r2SCAN meta-GGA gives A15 Nb₃Au a near-Fermi-level density of states (DOS, window half-width ≈ 0.4 eV) of 1.152 states/eV per atom.

DFT (PBEsol) predicts that a neutral vacancy on the In sublattice (next to 2 As, 1 P and 1 Sb) in ordered InP₀.₆As₀.₂Sb₀.₂ (Cm) (supercell size: 30 atoms, reference: pure elements) (remark: doubtful) has a ΔEf of 2.13 eV.

DFT (PBEsol) predicts that LiAgAl₂S₄ (I4̄) has an average electron effective mass of 0.27 m_0.

r2SCAN meta-GGA gives Ga substituting for Cd in Cs3CdCl5 (I4/mcm) (1 in 4) a net spin magnetisation per cell of 1 μB and a maximum atom-resolved spin moment of 0.330 μB.

CHGNet 0.3.0 (machine-learned potential) gives Mg₂Tl (P6̄2m) (remark: doubtful: it relaxed to a cell whose proportions differ from the given one's by over 8%) a volume per atom of 23.8 Å³ per atom.

HSE06 hybrid DFT gives a Ge atom occupying a P lattice site in ordered In₀.₅Al₀.₅P₀.₅As₀.₅ (P4̄m2) (substituted fraction x = 1/8) a calculated max. energy gap near EF of 1.385 eV and a calculated energy of the lowest unoccupied state relative to the highest occupied state of 0.000 eV.

BLYP gives ordered In₀.₂Ga₀.₈P₀.₂Sb₀.₈ (R3m) (remark: doubtful: it includes the strain energy of another functional's geometry) a formation energy of -0.15 eV/atom.

HSE06 hybrid DFT gives a (010) film of Pd6AuZn2 (about 11 Å thick ({001} on the underlying tetragonal axes)) a calculated VBM–CBM gap of 0.00 eV.

r2SCAN+rVV10 predicts that a neutral Sb-on-Sn antisite defect in SnSbTe₃ (P1̄) (30-atom supercell) has a near-Fermi-level density of states (DOS, window half-width ≈ 0.4 eV) of 0.383 states/eV per atom.

HSE06+D3(BJ) predicts that phosphorus (P3̄m1) has a calculated VBM–CBM gap of 0.00 eV. As measured, P (black phosphorus (orthorhombic, layered), Cmce) has a band gap of 0.28 eV (12 K, FTIR reflectivity).

rev-vdW-DF2 gives a neutral vacancy on the Al sublattice (site 2 of 4) in ordered Sr₀.₇₅Ca₀.₂₅Al₂ (Cm) (36-atom supercell) a near-Fermi-level density of states (DOS, window half-width ≈ 0.4 eV) of 0.501 states/eV per atom.

MACE-MPA-0 (machine-learned potential) predicts that Hf substituting for Te in alpha-TeO2 (P41212) (1 in 8) has a substitutional energy of -6.99 eV.

r2SCAN+SOC gives a Cd atom occupying an In lattice site (site 1 of 5) in ordered In₀.₈₇₅Ga₀.₁₂₅As₀.₈₇₅Sb₀.₁₂₅ (Cm) (substituted fraction x = 1/14) (remark: doubtful: it includes the strain energy of another functional's geometry) a substitutional energy of 0.80 eV.

WC gives a neutral Mo vacancy (next to 3 Mo and 11 V) in V13Mo3 (Amm2) (32-atom cell) a near-Fermi-level density of states (DOS, window half-width ≈ 0.4 eV) of 1.350 states/eV per atom.

r2SCAN meta-GGA gives the (11-20) surface of NaZr2AsTe2 (R-3m) (4.0 Å film) an electron affinity of 4.11 eV.

optPBE-vdW predicts that the (010) Mo₂Co₃Si₄ surface (Imm2) (11.6 Å thick) has a calculated VBM–CBM gap of 0.00 eV.

DFT (PBEsol) predicts that a Re atom occupying a Hg lattice site in stannite Cu₂HgSiTe₄ (substituted fraction x = 1/5) (remark: doubtful: the moment doesn't fit the electron count, so bands are partly filled on this k-mesh) has a net spin magnetisation per cell of 0.559 μB and a maximum atom-resolved spin moment of 0.200 μB.

OFR2 gives the (110) Nb₃In surface (P4/mmm) (12.0 Å thick) (remark: doubtful: it includes the strain energy of another functional's geometry) a specific surface energy of 1.91 J/m2.

r2SCAN meta-GGA predicts that a neutral Nb vacancy in K3Nb2BiO9 (P-3m1) (30-atom cell) has a net spin magnetisation per cell of 5 μB.

r2SCAN meta-GGA predicts that Hf₁₅NbRh₄Zn₄ (I4mm) has a lattice parameter a of 6.501 Å and a unit-cell edge length c of 21.48 Å.

HISS gives CaMg₅AlIn (C2/c) a calculated VBM–CBM gap of 0.00 eV.

DD-r2SCANH gives TeSeO4 (Ima2) a calculated VBM–CBM gap of 5.00 eV.

HSE06 hybrid DFT predicts that ordered Cd₀.₆Zn₀.₄Se₀.₆Te₀.₄ (Cm) has a lattice parameter a of 22.60 Å, a unit cell dimension b of 4.330 Å, a unit-cell edge length c of 6.116 Å, a ρ_calc of 5.526 g/cm³, a ⟨dNN⟩ of 2.583 Å and an angle β between the conventional lattice vectors a and c of 105.4 °.

HSE06 hybrid DFT gives Ga substituting for Al in Ag9Al2Sn (P4/mmm) (1 in 4) (remark: doubtful: it includes the strain energy of another functional's geometry) a substitutional energy of 0.17 eV.